Simulation summary

spinel CdSc<sub>2</sub>Se<sub>4</sub>, start: r²SCAN; GW (G0W0 from r2SCAN); calculated energy gap: 1.9 eV
Li<sub>3</sub>Bi<sub>5</sub>(PO<sub>4</sub>)<sub>6</sub> [P1]; HSE06; calculated energy gap: 5.7 eV
chalcopyrite ZnSiAs2 [I-42d]; r2SCAN; optical permittivity ε<sub>opt</sub>: 10.98; lowest zone-center optical phonon frequency: 81 cm⁻¹; maximum phonon frequency ω<sub>max</sub> at Γ (with NAC): 408 cm⁻¹; mean polar phonon frequency: 246 cm⁻¹; vs experimental value: electronic permittivity = 10.308 (in the basal plane)
ordered PdIn<sub>0.5</sub>Ga<sub>0.5</sub> (10-16) surface [P6<sub>3</sub>/mmc]; r2SCAN; work function Φ: 4.4 eV
fingerite (Cu<sub>11</sub>V<sub>6</sub>O<sub>26</sub>); Meep, on r2SCAN+U with the gap of HSE06; extinction ratio of the wire-grid polariser at a wavelength of 365 nm: 2.0 dB; transmittance of the wire-grid polariser at a wavelength of 365 nm: 93 %
CaAu5Cd [I-4m2]; r2SCAN; ΔH<sub>f</sub>: -0.4 eV atom⁻¹
CuCdAuSiTe<sub>4</sub> [I-4]; r2SCAN+rVV10; modulus of elasticity in shear: 20 GPa; Young's modulus: 53 GPa
PbLa<sub>2</sub>O<sub>2</sub> [I4/mmm]; r2SCAN+rVV10; ΔH<sub>f</sub>: -2.8 eV atom⁻¹
Ag<sub>2</sub>MgMnO<sub>4</sub> [P2/m]; r2SCAN; mean free path above which phonons carry half of the heat at 300 K (Boltzmann transport, r²SCAN): 44.1 nm; four-phonon scattering fraction for heat-carrying modes at 300 K from the Boltzmann transport equation with r2SCAN: 18.3 %
pyrite IrO<sub>2</sub>; r2SCAN; V/N: 10 Å^3/atom; vs experimental value: IrO2 (P42/mnm): volume = 10.68 Å³/atom (diffraction)
TbRbTe2 [R-3m], (10-11) slab; r2SCAN; surface energy per unit area: 0.4 J/m²
KAg<sub>2</sub>PS<sub>4</sub> [I-42m]; HSE06; calculated energy gap: 2.2 eV; vs experimental value: band gap = 2.92 eV (powder, optical absorption edge)
LiGe2Te3 [C2/m]; r2SCAN+rVV10; ΔH<sub>f</sub>: -0.3 eV atom⁻¹
rutile RuO<sub>2</sub>; PBEsol; modulus of elasticity in shear: 97 GPa; Young's modulus: 262 GPa
ordered Mg<sub>0.5</sub>Hg<sub>0.5</sub>SnP<sub>2</sub> [I-4]; r2SCAN; magnetic moment: 0.0 μ_B/atom
SrAl2O4 [C2], (001) surface; r2SCAN+rVV10; surface energy per unit area: 1.4 J/m²
Li<sub>4</sub>Ba<sub>3</sub>Bi<sub>4</sub> (001) surface [Immm]; r2SCAN+rVV10; surface energy per unit area: 0.7 J/m²
Hf<sub>3</sub>B<sub>4</sub> [Immm]; r2SCAN; root mean square Fermi velocity: 6.02 10⁵ m/s; ω<sub>p</sub> (E ∥ a): 5.65 eV; plasma frequency for light polarized along b: 3.77 eV; c-axis plasma energy ħω_p: 3.31 eV
CuGeAsTe [Pca2<sub>1</sub>], temperature: 300; r2SCAN; proportion of the scattering of heat-conducting phonons due to four-phonon processes at 300 K with the r²SCAN meta-GGA: 11.8 %; mean free path above which phonons carry half of the heat at 300 K (Boltzmann transport, r²SCAN): 105.7 nm
LuBeGe [P-6m2]; r2SCAN with the coupling to phonons; γ (r2SCAN): 3.06 mJ/(mol K²)
tetragonal LaOF (103) surface; r2SCAN; surface energy per unit area: 0.8 J/m²
K<sub>5</sub>Sn<sub>2</sub> [R-3m]; r2SCAN+rVV10; density: 2.72 g/cm3; signed distance to the hull of all other phases (positive above): 29 meV atom⁻¹; E<sub>coh</sub>: 1.84 eV atom⁻¹; electronic density of states at the Fermi level N(E<sub>F</sub>): 0.57 per eV per atom
Lu<sub>4</sub>Zr<sub>3</sub>O<sub>12</sub> (111) surface [P-1]; r2SCAN; surface energy per unit area: 1.0 J/m²
Ag2SnSeS2 [Cmc21]; r2SCAN; r2SCAN λ<sub>ep</sub> at a hole doping of 0.1 h⁺/atom: 0.40; logarithmic average frequency of the Eliashberg function α²F(ω) from r2SCAN with 0.1 doped holes per atom: 6.3 meV; superconducting T<sub>c</sub> from an anisotropic r2SCAN calculation at a hole concentration of 0.1 per atom: 0.3 K; r2SCAN T<sub>c</sub> for p-type doping of 0.1 holes per atom: 0.2 K
eta2-CuAl [C2/m]; r2SCAN; mean interband contribution to Im ε between 800 and 2500 nm: 19.6; volume-normalized absorption cross-section of a small spherical particle in water, averaged over λ = 700–1350 nm: 6.3 μm² per μm³; volume-normalized absorption cross-section of a small spherical particle in water, averaged over λ = 400–700 nm: 10.7 μm² per μm³
YIr<sub>3</sub>B<sub>2</sub> [P6/mmm]; r2SCAN; modulus of elasticity in shear: 134 GPa; Young's modulus: 344 GPa
Rb<sub>3</sub>AuPb<sub>4</sub> [Pmmn]; HSE06; calculated minimum direct band gap: 0.88 eV
YZr4N4 [C2/m]; r2SCAN; magnetic moment: 0.0 μ_B/atom
Y<sub>4</sub>Zn<sub>2</sub>O [C2/m]; r2SCAN; V/N: 22 Å^3/atom
TlIBr [Pnna]; r2SCAN+rVV10; magnetic moment: 0.0 μ_B/atom
Y<sub>6</sub>Co<sub>2</sub>In [Immm]; r2SCAN; V/N: 26 Å^3/atom
Pb<sub>2</sub>Y<sub>2</sub>O<sub>7</sub> [Fd-3m]; r2SCAN; compression modulus: 158 GPa